Task: estimate the r2SCAN result for orthorhombic palladium disulfide.
Answer: computed minimum direct band gap 1.21 eV and computed band gap with SOC 0.39 eV
Measurements on it find a band gap of 0.7 eV.

Q: What does HSE06 give for trigonal NaCaAlF₆ in P-31c, No. 163?
A: The computed minimum direct band gap is 9.61 eV.